* FeCoSi2 in No. 4, (101) slab: DFT (r2SCAN) work function 4.99 eV
* CuMg15S16 in No. 139, (001) slab: DFT (r2SCAN) surface energy 0.48 J/m²
* Zr3GeN2 in No. 194: DFT (r2SCAN) volume 14.5 Å³ per atom
* ordered BeGeAs1.5P0.5 in No. 5: r2SCAN+rVV10 density 4.58 g/cm³, energy above competing phases 3 meV/atom, cohesive energy 3.84 eV/atom
* Ba2In2O5 in No. 46: NEVPT2 energy of Cr³⁺'s ⁴T2 band 1.672 eV, energy of Cr³⁺'s ⁴T1(F) band 2.68 eV
* BeCN2 in I-4m2, (100) surface: DFT (r2SCAN) ionization potential 6.33 eV
* BaLaAuS3 in No. 63, neutral S-site vacancy, S-rich: DFT (r2SCAN) defect formation energy 2.39 eV
* SrPtIn4 in Cmcm: DFT (r2SCAN) energy of formation -0.62 eV per atom
* Cd4TeSe3 in P-43m, interstitial F: r2SCAN+rVV10 volume that one added F atom takes up -0.5 Å³, change of the cell's net moment with one F atom added 0.00 μB
* Ga2Ge2O7 in No. 15: DFT (r2SCAN) volume 12.0 Å³ per atom
* Nb4NiGa in No. 124, (211) slab: DFT (r2SCAN) (remark: on (211), with the saddle 0.37 eV below the gas) barrier to splitting gaseous H2 in r2SCAN 0 eV
* KLa2CuSe4 in No. 63: r2SCAN+rVV10 energy of formation -1.82 eV per atom
* Ni3AlO6 in R3, neutral O vacancy: DFT (r2SCAN) change of the net moment by a vacancy 2 μB
* Sr3Fe2TeO9 in No. 164: hybrid DFT (HSE06) computed least direct gap 4.12 eV
* B4 ZnO: hybrid DFT (HSE06) computed band gap 2.53 eV [observed: band gap 3.37 eV (powder, 10 K, photoluminescence)]
* Cs3P2I9 in No. 164: G0W0 with spin-orbit coupling computed band gap 1.76 eV
* ScIrAl5 in No. 123: DFT (r2SCAN) shear modulus 74 GPa, Young's modulus 183 GPa
* Tb4Co2C3 in No. 10: DFT (r2SCAN) (remark: 4f moments left out) largest atomic moment 1.34 μB, magnetisation 0.01 T, size of the spin polarisation at Fermi level 6 %, lead of parallel spins over the best other order -39 meV per magnetic atom
* K6OTe2 in No. 164: r2SCAN+rVV10 computed band gap 2.00 eV
* As2TeSe2 in No. 14: r2SCAN+rVV10 volume 27.6 Å³ per atom
* Pb3CdNb2O9 in No. 8: DFT (r2SCAN) net moment 0.00 μB per atom
* RbInTe2 in No. 140: DFT (r2SCAN) shear modulus 11 GPa, Young's modulus 27 GPa
* ordered CaZr0.5Ti0.5GeO5 in No. 2: r2SCAN+rVV10 density 4.36 g/cm³, energy above competing phases 17 meV/atom, cohesive energy 6.22 eV/atom
* Er4Zr3O12 in No. 2, start: r²SCAN: G0W0@r2SCAN (remark: 4f levels left out) least direct gap by G0W0 from r2SCAN 6.56 eV, excess of the least direct gap over the band gap by G0W0 from r2SCAN 0.12 eV